DFT results

Zn4SSe2Te [Pmm2, orthorhombic], +2% uniaxial strain along [100] by AM05 → calculated band gap 1.1 eV
Zn4S3Se [P3m1], +1% biaxial strain in the (0001) plane by HSE06@PBE → calculated band gap 2.7 eV
indium gallium arsenide In2Ga3As5 [I-4m2, tetragonal], +1.5% uniaxial strain along [110] by revTPSS (remark: doubtful: so small a gap may close between the k-points) → calculated band gap 0.1 eV [experiment: Ga0.6In0.4As (alloy, F-43m): band gap 0.9 eV (polycrystal, direct, n-type, extrapolated to 0 K, optical absorption)]
yttrium indium gallium sulfide Y2InGaS6 [P-6m2, hexagonal], at 6 GPa by HSE06@PBE → calculated band gap 1.4 eV
calcium scandium oxide Ca2Sc2O5 [Ima2, orthorhombic] by HSE06+D3(BJ)-ATM → calculated band gap 5.1 eV
Hf3ZrO8 [Pmm2], +0.8% biaxial strain in the (100) plane by DFT (PBE) → calculated band gap 4.4 eV
Li3PS4 [I-42m], +1.5% biaxial strain in the (110) plane, other dimensions held by HSE06@PBE → calculated band gap 3.9 eV
YNbO4 [P2/c], +0.8% biaxial strain in the (001) plane by DFT (PBEsol) → calculated band gap 3.4 eV [experiment: unstrained YNbO4 (C2/c): band gap 4.1 eV (powder, absorption edge and luminescence excitation)]
1:2 ordered perovskite Ba3CoTa2O9 by DFT (r2SCAN) → calculated band gap 0.0 eV
copper sulfide CuS [F-43m, cubic] by WC → calculated band gap 0.0 eV
indium aluminum nitride InAlN2 [P3m1, trigonal] by LAK → calculated band gap 1.6 eV [experiment: Al0.5In0.5N (alloy, wurtzite, P63mc): optical gap 2.56 eV (film, sputtered on sapphire, degenerate n-type 10^20-10^21 cm-3, Burstein-Moss shifted)]
Al2TeSe [R3m, rhombohedral] by RPBE+D3 → calculated band gap 1.2 eV